DFT results

compound & space group & case & method & volume [Å³/atom] & lab value \\
\hline
PbSi3C2Ge2 & Amm2 & - & r2SCAN meta-GGA & 17 & - \\
orthorhombic LiHgPO4 & No. 62 & - & DFT (PBEsol) & 12 & LiHgPO4 (P-421m): volume 12.14 Å³/atom (293 K, diffraction) \\
Al4SbPS3 & P-6m2 & at 2 GPa & DFT (PBE) & 21 & - \\
orthorhombic SiTe2 & No. 72 & - & rev-vdW-DF2 & 34 & - \\
rhombohedral TeSO6 & No. 148 & at 4.5 GPa & DFT (PBEsol) & 9 & - \\
GeSi4C5 & Cm & - & GFN1-xTB (tight binding) & 11 & - \\
orthorhombic FePt2Ni & No. 47 & +1.2% uniaxial strain along [001] & EAM (force field) & 13 & - \\
monoclinic ordered Cd0.25Zn0.75Te & No. 8 & -2.25% biaxial strain in the (001) plane & DFT (PBEsol) & 29 & - \\
In2Al2S3Se & Pm & -0.75% biaxial strain in the (010) plane & DFT (PBEsol) & 22 & - \\
rhombohedral GaAlO3 & No. 155 & - & SevenNet-l3i5+D3(BJ) (machine-learned potential) & 9 & - \\
orthorhombic ordered NiGa0.5Al1.5 & No. 47 & at 3 GPa & PET-OMAD-S (machine-learned potential) & 14 & - \\
orthorhombic ordered Ga0.5Al0.5P & No. 26 & - & revPBE+D3 & 21 & - \\